Computed values

tetragonal W3Pd2 (I4/mmm) / PET-OMAD-S (machine-learned potential) (remark: without LO-TO splitting) / highest optical phonon frequency at Γ 196 cm^-1
orthorhombic Fe7Ni (Pmmm) / PBEsol / longest Ni bond length in the first coordination shell 2.437 angstrom
Li3AcSb2 (P-3m1) / PBEsol / V/N 24 A^3/atom
orthorhombic Co3Cu3Al2 (Amm2), (001) in-plane biaxial strain of -0.75% / EAM (force field) / strain energy 0.602 meV/atom / average of the two in-plane principal stresses (tension taken as positive) -1.034 GPa
monoclinic Pb5CdSe6 (C2/m) / PET-OMat-S (machine-learned potential) / V/N 29 A^3/atom
tetragonal TiCoCu (I4mm) / r²SCAN / V/N 13 A^3/atom
monoclinic C5H14ClN3 (P2_1/c) / r²SCAN / calculated band gap 4.9 eV
hexagonal YPdSi (P6_3/mmc) / PET-OMat-S (machine-learned potential) / V/N 20 A^3/atom
Ni2Co3RuSi4 (P2/m) / SevenNet-0 (machine-learned potential) / V/N 12 A^3/atom
rhombohedral MgCd2Sn2Se5 (R3m), R3m chemical order, 30% hetero-pairs / r²SCAN / N(E) within ~0.4 eV of EF 0.044 states/eV per atom / total energy with respect to the R3m configuration with 20% unlike-atom pairs 0.142 meV/atom
tetragonal GeTiO3 (P4mm), at a pressure of 4 GPa / HSE06 / calculated lowest direct bandgap 4.059 eV / directionally averaged hole effective mass (harmonic mean) 0.578 m_e
tetragonal LaFeO3 (P4/mbm) / r²SCAN / enthalpy of formation -2.7 eV/atom [expt.: LaFeO3 (Pnma): formation enthalpy = -1351 kJ/mol (compiled experimental thermochemistry)]